1. trigonal Al2 C4 Nb3 Ti3 (P3m1, No. 156): DFT (r2SCAN) resistivity at 300 K 37.5 μΩ cm
2. B2NP (P-4m2), +2.4% biaxial strain in the (110) plane: PET-OMat-S (machine-learned potential) mean lattice thermal conductivity at 300 K 47.47 W/(m K), lattice thermal conductivity across the c axis at 300 K 51.11 W/(m K), lattice thermal conductivity along the c axis at 300 K 40.17 W/(m K), mean lattice thermal conductivity at 300 K with a single isotope of each element 49.41 W/(m K)
3. trigonal O2 Se1 Y2 (P-3m1, No. 164), ε_[11-20] = -1%, uniaxial: HSE06+BSE refractive index at 589 nm with excitons 2.404
4. monoclinic Co1 H1 O2 (P2₁, No. 4): rVV10 (remark: doubtful: it relaxed to a cell whose proportions differ from the given one's by over 8%) highest zone-centre vibration of the computed cell 2961 cm⁻¹
5. monoclinic N1 O1 P1 (Cc, No. 9), under biaxial strain of +1.5% in the (001) plane: DFT-PBEsol volume 13.0 Å³ per atom
6. cubic NO₂ (Im-3, No. 204): PET-OMat-S+D3(BJ) (machine-learned potential) (remark: without LO-TO splitting) highest zone-center phonon frequency 1788 cm⁻¹ [experimental value: highest zone-centre phonon 1724 cm⁻¹ (Raman)]
7. orthorhombic C3 Ca3 Se1 (Cmmm, No. 65): DFT-PBEsol volume 20.6 Å³ per atom
8. triclinic Cu2 In2 S1 Se1 Te2 (P1, No. 1): hybrid DFT (HSE06) (remark: doubtful: it includes the strain energy of another functional's geometry) energy of mixing from Cu2In2SSe3 and Cu2In2STe3 in the C2 structure 3.811 meV/atom
9. orthorhombic Ag1 Au1 In2 (Amm2, No. 38): DFT-PBEsol longitudinal speed of sound in a polycrystal 3.182 km/s, transverse speed of sound in a polycrystal 1.438 km/s, elastic Debye temperature 176.6 K
10. rhombohedral Ge3 Si1 Sn4 (R3m, No. 160): HISS density of states within about 0.2 eV of the Fermi level 0.039 states/eV per atom
11. rhombohedral Li1 Lu2 Nb1 O6 (R3, No. 146): DFT (r2SCAN) (remark: doubtful) hole mass (harmonic mean over directions) 2.221 m_e
12. tetragonal Sn1 W1 (I4/mmm, No. 139): HISS calculated band gap 0.00 eV
13. tetragonal Br8 Ca1 Sr3 (I4/mmm, No. 139), ε_[001] = +1.5%, uniaxial: GW (G₀W₀@r2SCAN) calculated smallest direct gap 6.276 eV
14. tetragonal Al6 Co4 Nb1 Ta1 (I4/mmm, No. 139), at the lattice parameters of TaNbRh₄Al₆: optPBE-vdW net magnetic moment 0.06 μB per atom
15. monoclinic Pb2 S1 Se1 (C2/m, No. 12): PET-OMat-S (machine-learned potential) volume 28.5 Å³ per atom
16. SrAl2S4 (I422), on the lattice of BaAl2S4: DFT-PBEsol calculated band gap 3.62 eV
17. hexagonal Bi1 Se2 Ti1 (P-6m2, No. 187): DFT (LDA) volume 22.8 Å³ per atom
18. trigonal In3 S1 Se1 Te1 (P3m1, No. 156): SevenNet-l3i5 (machine-learned potential) (remark: doubtful: it relaxed to a cell whose proportions differ from the given one's by over 8%) lowest optical phonon at the zone centre (negative if imaginary) 41.69 cm⁻¹
19. Au2Zn3 (R-3m), on the lattice of Pd2Zn3: r2SCAN+D3(BJ) density of states within about 0.2 eV of the Fermi level 0.201 states/eV per atom
20. tetragonal Cl2 Cs2 K2 O1 (I4/mmm, No. 139): DFT-PBEsol (remark: without LO-TO splitting) highest zone-center phonon frequency 272 cm⁻¹
21. cubic Co3 N1 Pt1 (Pm-3m, No. 221): vdW-DF-cx density of states within about 0.2 eV of the Fermi level 1.095 states/eV per atom, spin polarisation near the Fermi level -64.45 %, largest spin moment on one atom 1.499 μB
22. cubic Cl2 Mg3 Te2 (I2₁3, No. 199): mBEEF calculated smallest direct gap 3.302 eV
23. orthorhombic Cs2 Li4 P1 Sb1 (Pmm2, No. 25): QSGW calculated band gap 1.98 eV
24. trigonal Al3 As2 In1 N2 (P3m1, No. 156), under biaxial strain of +0.5% in the (11-20) plane: DFT-PBEsol strain normal to the (11-20) plane -0.463 %